DFT results

[MEAM (force field)] CuPt (space group P4/mmm), at 9 gigapascals: lowest q = 0 optical phonon frequency ν_opt (minus sign if imaginary) = 171.4 cm^-1
[PBE] TiSiO4 (titanium orthosilicate) (space group P2), (010) in-plane biaxial strain of +1%: volume = 17 Å³/atom
[SevenNet-0+D3(BJ) (machine-learned potential)] Ga4Te2SeS (space group P3m1): volume = 26 Å³/atom
[PBEsol] Mg5S3Se2 (space group R3m): reciprocal of the direction-averaged inverse hole effective mass = 0.702 m₀
[PBE0@PBE] Zn2GaAl3O8 (space group Cm): calculated direct band gap = 4.816 eV
[PBEsol] Ga5P3As2 (space group Imm2): E_form = -0.4 eV per atom
[PBEsol] PtSe2 (platinum diselenide), isolated sheet (remark: without LO-TO splitting): highest optical phonon frequency at Γ = 237 cm^-1
[PBE+U] FeRuCa3O6 (space group R-3c): lattice parameter along the a axis = 9.340 Å, length of lattice vector c = 10.77 Å
[WC] Al2GaInO6 (space group R3), (0001) in-plane biaxial strain of -1.2%: average electron effective mass = 0.29 m₀
[rev-vdW-DF2] ReSnSe4 (space group P3m1), at 1.5 gigapascals: lattice parameter along the a axis = 3.667 Å, length of lattice vector c = 11.66 Å, density ρ = 7.588 g/cm³, ⟨d_NN⟩ = 2.622 Å, minimum distance from Sn to its nearest neighbors = 2.687 Å, distance from Sn to its farthest first-shell neighbor = 2.695 Å
[PBE+U] MnRb3O3 (space group P21/c): lattice parameter along the a axis = 7.034 Å, unit-cell parameter b = 12.05 Å, length of lattice vector c = 7.182 Å, conventional unit-cell parameter β = 98.80 °; vs experimental value: a = 6.924, b = 11.765, c = 7.066 Å (single crystal, single-crystal X-ray diffraction, on the paper's own axes)
[PBEsol] PbSiO4 (space group Pmn21): volume = 11 Å³/atom